{"formula": "MgTa3N4", "sg": "Pmma", "xc": "DFT (r2SCAN)", "volume per atom [A^3/atom]": 10.3}
{"formula": "Lu2O3", "sg": "Ia-3", "xc": "DFT (r2SCAN)", "volume per atom [A^3/atom]": 13.9, "experiment": "volume 14.04 Å³/atom (diffraction)"}
{"formula": "sulvanite-type copper vanadium selenide", "xc": "DFT (r2SCAN)", "volume per atom [A^3/atom]": 21.7}
{"formula": "orthorhombic La4Cu2O9", "sg": "Pbcn", "xc": "r²SCAN+U", "volume per atom [A^3/atom]": 14.8}